HSE06@PBE predicts that Al$_{2}$N$_{4}$ZnZr (Pm, no. 6) has a calculated VBM–CBM gap of 3.73 eV.

r2SCAN gives BrCdPSr (R3m, no. 160) an enthalpy of formation of -1.29 eV per atom.

r2SCAN gives Co$_{3}$GaRu$_{2}$ (Cmmm, no. 65) (remark: doubtful: it includes the strain energy of another functional's geometry) an enthalpy of formation of 0.13 eV per atom.

LAK gives CrO$_{6}$Sr$_{2}$Ta (Fm$\bar{3}$m, no. 225) (NM calculation) (remark: doubtful: it includes the strain energy of another functional's geometry) an energy difference ΔE relative to the ferromagnetically initialised solution of 2690 meV per Cr atom.

PBEsol gives gamma-Cu3Sn (Fm-3m) (at 16 GPa) a V/N of 12.6 A^3/atom. Experimentally, Cu3Sn (Cmcm) at ambient pressure has a volume of 14.28 Å³/atom (293 K, diffraction).

LDA gives C$_{13}$H$_{6}$F$_{3}$I$_{2}$N (P2$_{1}$2$_{1}$2$_{1}$, no. 19) a m$_{e}$* of 4.12 m_e.

PBEsol gives NaSe$_{2}$Ti (C2/c, no. 15) (remark: doubtful: it relaxed to a cell whose proportions differ from the given one's by over 8%) a V/N of 21.2 A^3/atom.

SOGGA gives CCo$_{3}$Ga (Pm$\bar{3}$m, no. 221) a Voigt–Reuss–Hill shear modulus of 122.0 GPa, a VRH-averaged elastic modulus E of 317.1 GPa, a C11 of 507.2 GPa, a C12 of 142.3 GPa, a C44 of 92.66 GPa and a VRH Poisson's ratio of 0.300.

PBEsol predicts that plutonium hexaboride (PuB$_{6}$) (P4/mmm, no. 123) has a cell parameter a of 4.075 angstrom, a c-axis lattice parameter of 4.077 angstrom, a ρ of 7.577 g/cc and a mean nearest-neighbour distance of 1.813 angstrom. When PuB6 (Pm-3m) is measured, the density is 7.25 g/cm³ (approximate).

r2SCAN predicts that HfMgSc (I4mm, no. 107) has an enthalpy of formation of -0.01 eV per atom.

vdW-DF-C09 predicts that CaLaZn (I4mm, no. 107) has an enthalpy of formation of -0.12 eV per atom.

PBEsol+DMFT predicts that FeGaTi$_{2}$ (F$\bar{4}$3m, no. 216) (lattice parameters set to Mn$_{2}$FeGa values) has a maximum dynamically screened moment of a d shell in the paramagnetic state of 0.394 μB, a largest unscreened (instantaneous) d-shell local moment of 1.710 μB and a mass enhancement m*/m of 1.305.

PET-MAD-S 1.6+D3(BJ) (machine-learned potential) gives As$_{3}$Ga$_{7}$P$_{2}$Sb$_{2}$ (R3m, no. 160) a C44 of 35.39 GPa, a VRH Poisson's ratio of 0.246, a Vickers hardness H$_{V}$ from an empirical formula of 5.962 GPa, a longitudinal wave velocity of the polycrystalline aggregate of 4.757 km/s, a polycrystalline transverse sound velocity of 2.762 km/s and a Debye temperature from elastic constants of 319.3 K.

PBEsol predicts that Fe$_{2}$PdPtTe$_{8}$ (C2/m, no. 12) (-1% (001) biaxial strain) (remark: doubtful) has a mean nearest-neighbour distance of 2.571 angstrom and a minimum first-shell coordination distance d$_{min}$ of Te of 2.542 angstrom.

r2SCAN gives W5Co (Cmmm) a net spin moment of 0.36 Bohr magnetons per atom.

HSE06 gives PbZn3SSe3 (Pmm2) (+1% uniaxial strain along [010]) a V/N of 25.6 A^3/atom.